Calculated properties

Na₆Cl₅I (space group Cmmm)
functional: SCAN
calculated max. energy gap near EF: 5.322 eV
calculated occupied-unoccupied gap: 5.322 eV

Sn3GeO8 (space group Immm), neutral O interstitial, 24-atom cell
functional: DFT-PBEsol
calculated max. energy gap near EF: 1.046 eV
calculated occupied-unoccupied gap: 1.046 eV

GaInSc₂O₆ (space group Cm), N_O (next to 1 Ga), 1 in every 18 substituted
functional: HSEsol
remark: doubtful
calculated max. energy gap near EF: 2.584 eV

Pb₂SSe (space group R3̄m)
functional: HSE06@PBE
calculated max. energy gap near EF: 0.980 eV
calculated occupied-unoccupied gap: 0.980 eV
experimental value: PbS0.5Se0.5 (alloy, Fm-3m): band gap 0.33 eV (300 K)

Mo₂SeTe₃ (space group P3m1), ε_biaxial = -2.25%, strain plane (0001)
functional: rev-vdW-DF2
calculated max. energy gap near EF: 0.440 eV
calculated occupied-unoccupied gap: 0.440 eV

ZnCdSSe (space group Pmm2), Al_Cd, 1 in every 8 substituted
functional: PW91
calculated max. energy gap near EF: 0.963 eV
calculated occupied-unoccupied gap: 0.000 eV
experimental value: Cd0.5Zn0.5S0.5Se0.5 (wurtzite, P63mc): band gap 2.43 eV (film, 300 K, optical transmission)

STO (space group R3m), vanadium substitutional on titanium, x_V = 25%
functional: DFT-PBEsol
remark: doubtful: the moment doesn't fit the electron count, so bands are partly filled on this k-mesh
calculated max. energy gap near EF: 1.376 eV
calculated occupied-unoccupied gap: 0.000 eV
experimental value: SrTiO3 (Pm-3m): band gap 3.26 eV (an indirect gap, at a low temperature, by optical absorption, on a single crystal)

MoWS₂Se₂ (space group P3m1), Br_S (next to 3 Mo), 1 in every 8 substituted
functional: DFT-PBE
calculated max. energy gap near EF: 0.472 eV
calculated occupied-unoccupied gap: 0.000 eV
experimental value: MoWS2Se2 (alloy, P63/mmc): optical gap 1.74 eV (nanostructure, UV-Vis absorbance)

calcium acetylide-II (space group C2/c), N_C, 1 in every 16 substituted
functional: DFT-PBEsol
calculated max. energy gap near EF: 1.375 eV
calculated occupied-unoccupied gap: 0.000 eV

ZrTi3O8 (space group Pm)
functional: HSEsol
calculated max. energy gap near EF: 4.446 eV
calculated occupied-unoccupied gap: 4.446 eV

InGa3TeSe3 (space group P3m1)
functional: DFT-HSE06
calculated max. energy gap near EF: 0.584 eV
calculated occupied-unoccupied gap: 0.584 eV

HfSSe (space group P3m1), ε_biaxial = +1.5%, strain plane (0001)
functional: PBE0@PBE
calculated max. energy gap near EF: 2.237 eV
calculated occupied-unoccupied gap: 2.237 eV